DFT results

| compound | space group | system | functional | remark | electron affinity [eV] | experiment |
|---|---|---|---|---|---|---|
| Bi4SSe3Te2 | C2/m | sheet, 2 layers | PBE+D3(BJ) | - | 4.83 | - |
| alpha-lithium metagallate(11-20) surface | - | 4.3 Å thick | GGA-PBE | - | 3.34 | - |
| Al2O3 (aluminum(III) oxide) | R3m | (11-20) slab, 6.0 Å thick | GGA-PBEsol | - | 2.68 | Al2O3 (amorphous): electron affinity = 3 eV |
| GeSb2Se4 | R3m | sheet, 1 layer | r²SCAN | doubtful | 5.52 | - |
| SiAs (silicon monoarsenide) | - | two-dimensional (2D) nanosheet | WC | - | 3.54 | - |
| rock-salt lithium chloride(110) surface | Fm-3m | 3.6 Å thick | GGA-PBE | - | 1.83 | - |
| wurtzite InAs | P63mc | (10-10) surface, 7.4 Å film | r2SCAN+rVV10 | - | 4.06 | InAs (F-43m): electron affinity = 4.9 eV |
| LiZnPS4 (lithium zinc thiophosphate) | I-4 | (100) slab, 11.4 Å thick | GGA-PBEsol | - | 3.71 | - |
| ScYO3(100) surface | C2/m | 5.8 Å thick | LDA | - | 2.02 | - |
| Sn2GeSe6 | C2/m | sheet, 1 layer | HSE06+D3(BJ) | - | 5.34 | - |
| Sc2TiSiO7(010) surface | Cm | 4.4 Å thick | GGA-PBE | - | 2.18 | - |
| Hg3S2Te(11-20) surface | P3m1 | 8.8 Å thick | r²SCAN | - | 4.51 | - |
| γ-gallium monoselenide | R3m | two-dimensional (2D) nanosheet, 1-layer slab | LDA | - | 4.21 | GaSe (phase not stated): electron affinity = 3.35 eV |
| BiSb3S4Te2 | - | two-dimensional (2D) nanosheet | r²SCAN | doubtful | 4.92 | - |
| ordered GaTe0.5Se0.5 | R3m | two-dimensional (2D) nanosheet, layer count 2 | PBE+D3(BJ) | doubtful | 3.87 | - |
| PtSSe | - | sheet | GGA-PBEsol | doubtful | 4.79 | - |